Formula & Space group & System & Method & Remark & Result & measured \\
\hline
Mo$_2$PtReS$_8$ & P$\bar{6}$m2, No. 187 & - & PBEsol+DMFT & - & largest lasting moment of a d shell in the paramagnet 0.025 μB; largest instantaneous moment of a d shell 1.744 μB; mass enhancement of the quasiparticles 1.004 & - \\
Si$_2$S$_3$ & R$\bar{3}$m, No. 166 & - & LDA & - & volume 16.8 Å³/atom & - \\
Cr4In & I4/m & - & RPA@r2SCAN & - & formation energy 0.20 eV/atom & - \\
AlIn$_5$P$_4$Sb$_2$ & P3m1, No. 156 & -0.75% uniaxial deformation along [1$\bar{1}$00] & GAM & - & calculated band gap 0.00 eV & - \\
NiPdP & P$\bar{6}$2m, No. 189 & at the lattice parameters of FeNiP & SevenNet-0 (machine-learned potential) & without LO-TO splitting & highest zone-center phonon 410 cm-1 & - \\
SnSi$_2$ & I$\bar{4}$m2, No. 119 & +1% (001) biaxial strain & GFN1-xTB (tight binding) & - & volume 25.4 Å³/atom & - \\
Cu2NiSiO4 & P2/m & -0.8% uniaxial strain along [001] & MACE-MPA-0 (machine-learned potential) & without LO-TO splitting & highest zone-center phonon 731 cm-1 & - \\
NbTaHf$_2$C$_4$ & I4/mmm, No. 139 & - & r2SCAN & - & calculated band gap 0.00 eV & - \\
GaAlSe3 & Cmc21 & - & r2SCAN+D3(BJ) & - & hole mass (harmonic mean over directions) 0.635 m_e & - \\
Ag$_3$NaK$_4$O$_4$ & I$\bar{4}$2m, No. 121 & - & PBEsol & - & electron effective mass 0.24 m_e & - \\
SrCuO2 & Cmcm & at 5 GPa & r2SCAN & - & density of states within about 0.2 eV of the Fermi level 0.165 states/eV per atom & - \\
VSe & P6$_3$/mmc, No. 194 & -2% uniaxial deformation along [0001] & r2SCAN-L & not the ground state & volume 18.6 Å³/atom & unstrained VSe (P63/mmc): volume = 16.59 Å³/atom (diffraction) \\
MgSnHg2S4 & I-42m & - & PBEsol & doubtful & electron effective mass 0.52 m_e & - \\
Al$_3$Si & Pm$\bar{3}$m, No. 221 & - & LDA & - & volume 15.1 Å³/atom & - \\
ordered PbGe$_{0.25}$Sn$_{0.75}$ & Cmm2, No. 35 & - & r2SCAN & - & formation energy 0.14 eV/atom & - \\
Sn$_3$Fe$_6$Si$_2$Ge & Immm, No. 71 & - & PBEsol & - & bulk modulus 190 GPa & - \\